Calculated properties

Compound & Space group & measured & Method & Result \\
\hline
trigonal As$_3$P & P$\bar{3}$m1 & - & r²SCAN+D3(BJ) & volumetric mass density 4.462 g cm⁻³; mean nearest-neighbor separation 2.360 Å; unit cell dimension a 7.018 Å; c 4.463 Å; P–neighbour distance averaged over the 3 closest atoms 2.360 Å; As–neighbour distance averaged over the 3 closest atoms 2.443 Å \\
half-Heusler ErPdBi & - & a = 6.595 Å (300 K, powder X-ray diffraction) & DFT-PBEsol & volumetric mass density 10.94 g cm⁻³; mean nearest-neighbor separation 2.876 Å; unit cell dimension a 6.642 Å; ⟨d⟩ from the Er site to its 4 NNs 2.876 Å \\
trigonal Mg$_2$HgSSe$_2$ & P3m1 & - & DFT-r2SCAN & volumetric mass density 4.655 g cm⁻³; mean nearest-neighbor separation 2.548 Å; unit cell dimension a 4.195 Å; c 10.28 Å; ⟨d⟩ from the Mg site to its 4 NNs 2.549 Å \\
monoclinic K$_2$HSI & P2$_1$/m & - & DFT-r2SCAN & volumetric mass density 2.499 g cm⁻³; mean nearest-neighbor separation 2.419 Å; unit cell dimension a 6.900 Å; unit cell dimension b 4.951 Å; c 9.344 Å; cell angle beta (conventional cell) 97.49 degrees \\
orthorhombic Mg$_3$HfZr$_2$Ni$_6$ & Immm & - & DFT-r2SCAN & volumetric mass density 7.324 g cm⁻³; mean nearest-neighbor separation 2.670 Å; unit cell dimension a 4.383 Å; unit cell dimension b 6.183 Å; c 13.15 Å; Zr–neighbour distance averaged over the 8 closest atoms 2.690 Å \\
tetragonal ordered Co$_2$Si$_{0.5}$Ge$_{0.5}$ & P4/mmm & - & DFT-PBEsol & volumetric mass density 7.591 g cm⁻³; mean nearest-neighbor separation 2.267 Å; Si–neighbour distance averaged over the 8 closest atoms 2.257 Å; Ge–neighbour distance averaged over the 8 closest atoms 2.317 Å \\
InGaN2 & R3m & - & DFT-r2SCAN & volumetric mass density 6.558 g cm⁻³; mean nearest-neighbor separation 2.010 Å; unit cell dimension a 3.353 Å; c 33.17 Å; ⟨d⟩ from the In site to its 4 NNs 2.122 Å \\
hexagonal hafnium nitride & P$\bar{6}$2m & HfN (Fm-3m): density 14 g/cm³ & DFT-r2SCAN & volumetric mass density 12.55 g cm⁻³; mean nearest-neighbor separation 2.198 Å; unit cell dimension a 5.393 Å; c 3.034 Å; d$_{avg}$ (Hf site to first-shell neighbours) 2.223 Å \\
KLiO & F-43m & - & DFT-r2SCAN & volumetric mass density 2.113 g cm⁻³; mean nearest-neighbor separation 2.511 Å; unit cell dimension a 5.799 Å; ⟨d⟩ from the K site to its 4 NNs 2.511 Å \\
tetragonal ordered Mg$_{0.25}$Cd$_{0.75}$O & P$\bar{4}$m2 & - & DFT-r2SCAN & volumetric mass density 5.814 g cm⁻³; mean nearest-neighbor separation 2.123 Å; unit cell dimension a 3.478 Å; c 10.05 Å; ⟨d⟩ from the Cd site to its 4 NNs 2.201 Å \\
trigonal Na$_2$PtO$_2$ & P$\bar{3}$m1 & - & DFT-PBEsol & volumetric mass density 5.615 g cm⁻³; mean nearest-neighbor separation 2.266 Å; unit cell dimension a 3.451 Å; c 7.830 Å; ⟨d⟩ from the Pt site to its 6 NNs 2.165 Å \\
CsRb2Na3As2 & R-3m & - & DFT-HSE06 & volumetric mass density 2.817 g cm⁻³; mean nearest-neighbor separation 3.150 Å; unit cell dimension a 6.555 Å; c 24.84 Å; Cs–neighbour distance averaged over the 13 closest atoms 4.200 Å; Rb–neighbour distance averaged over the 13 closest atoms 4.042 Å \\